{"compound": "rhombohedral Hf4ZrCN4", "space_group": "R3m", "system": "under biaxial strain of -2% in the (0001) plane", "method": "PET-MAD-S 1.6 (machine-learned potential)", "ΔE vs. the undeformed cell [meV atom⁻¹]": 11.97, "average of the two in-plane principal stresses (tension taken as positive) [GPa]": -8.222}
{"compound": "trigonal Si5C4Ge", "space_group": "P3m1", "method": "PBEsol", "density of electronic states g(E) within roughly 0.2 eV on either side of the Fermi level [states/eV per atom]": 0.186}
{"compound": "wurtzite beryllium selenide", "system": "under biaxial strain of +3% in the (0001) plane", "method": "r2SCAN", "ΔE vs. the undeformed cell [meV atom⁻¹]": 17.20, "average of the two in-plane principal stresses (tension taken as positive) [GPa]": 5.224}
{"compound": "tetragonal Ti3Hf2C2N3", "space_group": "I4/mmm", "system": "+2.4% biaxial (001) strain at constant perpendicular cell length", "method": "LAK", "density of electronic states g(E) within roughly 0.2 eV on either side of the Fermi level [states/eV per atom]": 0.366, "ΔE vs. the undeformed cell [meV atom⁻¹]": 22.56, "average of the two in-plane principal stresses (tension taken as positive) [GPa]": 13.38}
{"compound": "hexagonal WMoCo6", "space_group": "P-6m2", "system": "under +3.6% shear between [1-100] and [0001]", "method": "PBEsol", "avg. NN distance rNN [angstrom]": 2.439, "distance from tungsten to the closest atom in its first coordination shell [angstrom]": 2.476, "maximum distance from W to its first-shell neighbors [angstrom]": 2.559}
{"compound": "orthorhombic K2NaInAs2", "space_group": "Ibam", "method": "HSE06@PBE", "computed lowest direct bandgap [eV]": 1.173}
{"compound": "monoclinic GaAl3N4", "space_group": "Pm", "system": "under +1.2% shear between [100] and [010]", "method": "r2SCAN", "computed lowest direct bandgap [eV]": 4.106, "measured": "GaAl3N4 (alloy, P63mc): band gap = 5.2 eV (film, doped, 295 K, photoluminescence)"}
{"compound": "trigonal CdZnTe2", "space_group": "P3m1", "method": "PBE", "formation energy from the elements [eV per atom]": -0.44}
{"compound": "rhombohedral CdZnSeTe", "space_group": "R3m", "method": "LDA", "lowest optical phonon frequency at Γ (imaginary shown as negative) [cm-1]": 34.43}
{"compound": "orthorhombic YSc2Ga2N5", "space_group": "Imm2", "system": "ε_[001] = +1.6%, uniaxial", "method": "PET-OMAD-S+D3(BJ) (machine-learned potential)", "ΔE vs. the undeformed cell [meV atom⁻¹]": 2.788, "uniaxial stress σ (positive in tension) [GPa]": 4.974}
{"compound": "rhombohedral Li2SbNbO6", "space_group": "R3", "method": "SevenNet-0 (machine-learned potential)", "volume [A^3/atom]": 10.9}
{"compound": "InAl6Sb5As2", "space_group": "Imm2", "method": "r2SCAN", "direction-averaged hole mass mh (harmonic mean) [m_0]": 0.193}
{"compound": "cubic MnZn3", "space_group": "Pm-3m", "method": "MACE-MPA-0 (machine-learned potential)", "remark": "not the ground state", "longitudinal sound speed in the polycrystalline material [km/s]": 4.514, "transverse sound velocity vt of the polycrystalline aggregate [km/s]": 2.484, "Debye temperature (elastic) [K]": 341.0}
{"compound": "rhombohedral Ga4PAs2Sb", "space_group": "R3m", "system": "under biaxial strain of +2% in the (0001) plane", "method": "GFN1-xTB (tight binding)", "ΔE vs. the undeformed cell [meV atom⁻¹]": 7.004, "average of the two in-plane principal stresses (tension taken as positive) [GPa]": 2.192}
{"compound": "rhombohedral KNbSe3", "space_group": "R3m", "method": "MACE-MPA-0 (machine-learned potential)", "volume [A^3/atom]": 28.2}
{"compound": "BiSbTe3", "system": "isolated sheet, +1.5% equibiaxial in-plane strain", "method": "HSE06@PBE", "ionization potential [eV]": 5.42}
{"compound": "wurtzite BAs", "space_group": "P63mc", "method": "LAK", "volume [A^3/atom]": 14.1, "measured": "BAs (F-43m): volume = 13.63 Å³/atom (diffraction)"}
{"compound": "n = 2 Ruddlesden–Popper Sr3Ti2O7", "system": "under biaxial strain of +2% in the (001) plane", "method": "PBE", "computed band gap [eV]": 1.79, "measured": "unstrained Sr3Ti2O7 (layered perovskite, I4/mmm): band gap = 3.2 eV"}
{"compound": "tetragonal AlInMnNi", "space_group": "P4/mmm", "system": "under biaxial strain of +3% in the (001) plane", "method": "r2SCAN", "net magnetic moment μ [Bohr magnetons per atom]": 0.81}
{"compound": "cubic KNaZn2F6", "space_group": "Fm-3m", "system": "under an applied pressure of 12 GPa", "method": "PBE", "a-axis length [angstrom]": 7.848, "mass per unit volume [g/cm3]": 4.217, "avg. NN distance rNN [angstrom]": 2.124, "distance from potassium to the closest atom in its first coordination shell [angstrom]": 2.775, "maximum distance from K to its first-shell neighbors [angstrom]": 2.775, "volume change [%]": -11.60}
{"compound": "orthorhombic Na3VAs2Cl2", "space_group": "Fmm2", "system": "under an applied pressure of 1 GPa", "method": "vdW-DF-cx", "remark": "doubtful", "electron effective mass [m_0]": 2.65}
{"compound": "WC-type niobium nitride", "space_group": "P-6m2", "system": "+1.5% biaxial (11-20) strain at constant perpendicular cell length", "method": "SevenNet-l3i5 (machine-learned potential)", "ΔE vs. the undeformed cell [meV atom⁻¹]": 12.95, "average of the two in-plane principal stresses (tension taken as positive) [GPa]": 12.06}
{"compound": "monoclinic Ce2TaPO8", "space_group": "Cm", "method": "PBE", "formation energy from the elements [eV per atom]": -2.76}
{"compound": "monoclinic Mg3Zn2CdO6", "space_group": "Pm", "system": "uniaxially strained by -2.4% along [010], zero transverse strain", "method": "PBEsol", "computed band gap [eV]": 1.11}